DFT results

With r2SCAN, of the electrons alone, at long wavelengths, we obtain for TiBaO3 (I4cm) a real part of the refractive index of 2.317 and an optical birefringence of 0.099. In the lab, TiBaO3 (phase not stated) shows a refractive index of 2.4 (single crystal, at 589 nm, described as isotropic) and a size of the birefringence of 0.056 (single crystal, at 546 nm, flux-grown, ferroelectric phase).
With r²SCAN, we obtain for AlScO3 (C2/m) a cell volume per atom of 11 A^3/atom. In the lab, AlScO3 (Pnma) shows a volume of 9.30 Å³/atom (283 K, diffraction).
With r²SCAN, we obtain for Al2BC (R-3m) a net magnetization of 0.0 μB per atom.
With r2SCAN+rVV10, we obtain for Li2BC (P6_3/mmc) a crystallographic density Dx of 1.53 g/cc, an energy relative to competing phases of 18 meV/atom, a cohesive energy of 4.63 eV per atom and a density of states at the Fermi level of 0.14 per eV per atom.